Calculated properties

Sn3Cu2AuPd6 (Pmmm), biaxially strained by -2.25% in the (010) plane
functional: r2SCAN
remark: without LO-TO splitting
highest phonon wavenumber at q = 0 (without LO–TO splitting): 207 1/cm

Tl2SnCl6 (Fm-3m)
functional: PBEsol
electron effective mass m*: 0.42 m0

SnTaHfTe6 (P3m1), uniaxially strained by -3% along [1-100]
functional: r²SCAN+D3(BJ)
theoretical band gap Eg: 0.0 eV

PdFe3 (P2/m)
functional: BEEF-vdW
E_f: 0.0 eV/atom

AlCu5 (P2/m), on the lattice of NiCu5
functional: HSE12s
N(E) within ~0.2 eV of EF: 0.220 states/eV per atom

Se (C2/c)
functional: PBEsol+D3
theoretical smallest direct gap: 0.494 eV
experiment: Se (P3221): smallest direct gap = 1.95 eV (at an unstated temperature)

W5Ti4Ta (P4/mmm)
functional: EAM (force field)
volume: 17 Å3/atom

NbLuO4 (P2/c)
functional: r2SCAN
theoretical smallest direct gap: 4.063 eV

PdTe (F-43m)
functional: AM05
remark: doubtful
avg. Fermi velocity vF: 7.253 10⁵ m/s

CoNi5 (P4/mmm), +1.5% biaxial strain in the (001) plane
functional: r2SCAN
N(E) within ~0.2 eV of EF: 1.112 states/eV per atom
electron spin polarization in an energy window around EF: -76.55 %
max. atomic spin moment ms: 1.951 μB
energy relative to the unstrained structure: 4.003 meV atom⁻¹
mean in-plane stress σ∥ (positive = tensile): 4.085 GPa

CoPbBaGe2 (I4mm)
functional: r2SCAN
density ρ: 8.094 g/cm³
⟨dNN⟩: 2.666 Å
unit-cell edge length a: 4.625 Å
unit-cell parameter c: 10.53 Å
mean bond length between the Co site and its 5 nearest neighbours: 2.475 Å

Zn3Mg2Se2O3 (P1)
functional: r2SCAN
electron effective mass m*: 0.20 m0